Calculated properties

Q: What does HSE06 give for the (010) surface of ScTiIr (Pnma) (8.6 Å film)?
A: The calculated band gap is 0.00 eV.

In experiments on bulk TaYN2O (alloy, Pnma), the band gap is 2.1 eV (diffuse reflectance).
Task: estimate the r2SCAN+D3(BJ)-ATM result for TaYN2O (1 0 0) (Pnma, No. 62) (5.7 Å film).
Answer: calculated band gap 2.44 eV

Task: estimate the PBEsol result for the (001) surface of W4Mo3 (C2/m) (15.6 Å film).
Answer: calculated band gap 0.00 eV

Q: What does HSE06 give for the (101) surface of Hg2SiTe4 (I-42m) (11.1 Å film)?
A: The calculated band gap is 1.82 eV.

Q: What does HSE06 give for Sn4PSe3 (1 0 0) (I4/mmm, No. 139) (11.6 Å film)?
A: The calculated band gap is 0.00 eV.

Q: What does HSE12s give for Sn2Ni3Au2 (10-11) (R-3m, No. 166) (11.0 Å film)?
A: The calculated band gap is 0.00 eV.

As measured, Ba3NaN (P63/mmc) has a band gap of 0 eV (metallic, no gap).
Q: What does WC give for hexagonal antiperovskite Ba3NaN?
A: The calculated band gap is 0.00 eV.

Q: What does r2SCAN-L give for TaTi5 (10-10) (P-62m, No. 189) (8.7 Å film)?
A: The calculated band gap is 0.00 eV.

Q: What does HSE06 give for the (001) surface of Mg4Pt2Ga3 (C2/m) (10.9 Å film)?
A: The calculated band gap is 0.00 eV.

Task: estimate the mBEEF result for the (010) surface of SrAuGa2Sn (Imm2) (9.3 Å film).
Answer: calculated band gap 0.00 eV

As measured, CoAg2Ba2O2Se2 (I4/mmm) has a band gap of 1.49 eV (optical).
Q: What does HSE06 give for CoAg2Ba2O2Se2 (I4/mmm, No. 139) (remark: doubtful)?
A: The calculated band gap is 1.42 eV.

Task: estimate the PBEsol result for AgY4 (1 0 1) (I4/mmm, No. 139) (3.5 Å film).
Answer: calculated band gap 0.00 eV

Task: estimate the r2SCAN+SOC result for Mo4WNb2Ta (P2/m, No. 10).
Answer: calculated band gap 0.00 eV

Q: What does HSE06 give for a thin film exposing the (110) face of InNbZr2 (about 12 Å thick, with Al for the outermost In)?
A: The calculated band gap is 0.00 eV.

Task: estimate the PBEsol+D3(BJ) result for the (010) surface of Ag2GeS2Te (Imm2) (11.9 Å film).
Answer: calculated band gap 0.18 eV

Q: What does HSE12 give for PbLa (0 0 1) (I41/amd, No. 141) (11.0 Å film)?
A: The calculated band gap is 0.00 eV.

Q: What does HISS give for the (010) surface of Ge5S2SeTe2 (Cm) (5.9 Å film)?
A: The calculated band gap is 0.56 eV.

Q: What does PBEsol give for CuIrCa4 (0 0 1) (C2/c, No. 15) (8.0 Å film)?
A: The calculated band gap is 0.00 eV.

Task: estimate the PBEsol result for LaSiO3F (P-62m, No. 189).
Answer: calculated band gap 3.43 eV

Task: estimate the HSE06 result for the (010) surface of RbGeF2Cl (P21/m) (9.0 Å film).
Answer: calculated band gap 4.74 eV

Q: What does r²SCAN give for CsClF2 (1 0 0) (C2/m, No. 12) (12.5 Å film)?
A: The calculated band gap is 4.22 eV.

Q: What does r2SCAN+rVV10 give for the (11-20) facet of hexagonal perovskite cesium trichlorovanadate(II) (10.8 Å film) (remark: not the ground state)?
A: The calculated band gap is 1.10 eV.

Q: What does HSE06 give for the (11-20) surface of Sc4ZnC2Bi (P-6m2) (5.0 Å film)?
A: The calculated band gap is 0.00 eV.

In experiments on MgTa2O6 (P42/mnm), the optical gap is 4.28 eV (at an unstated temperature, from the absorption edge in transmission, on a single crystal).
Task: estimate the HSE06 result for MgTa2O6 (magnesium ditantalate) (C2/m, No. 12).
Answer: calculated band gap 6.03 eV

Task: estimate the PBEsol result for AuSc3O6 (1 0 0) (P-1, No. 2) (6.4 Å film).
Answer: calculated band gap 2.25 eV

Task: estimate the HISS result for GaMg3 (11-20) (P-6m2, No. 187) (6.4 Å film).
Answer: calculated band gap 0.00 eV

Task: estimate the HSE12 result for AlZnTi3 (1 1 0) (Cmcm, No. 63) (7.6 Å film).
Answer: calculated band gap 0.00 eV

Q: What does LAK give for Ag2HgBr4 (silver tetrabromomercurate(II)) (Fmm2, No. 42)?
A: The calculated band gap is 1.70 eV.

Task: estimate the HSE06 result for Cs2TeI4 (1 0 1) (I4/mmm, No. 139) (19.3 Å film).
Answer: calculated band gap 2.52 eV

Task: estimate the LDA result for Ni2Nb (P63/mmc, No. 194).
Answer: calculated band gap 0.00 eV

Task: estimate the vdW-DF3-opt2 result for a two-dimensional (2D) nanosheet of Ta3CSe3 (R-3, No. 148) (2 layers).
Answer: calculated band gap 0.00 eV

Q: What does HSE06 give for MoV2CrN4 (11-20) (P3m1, No. 156) (6.8 Å film)?
A: The calculated band gap is 0.00 eV.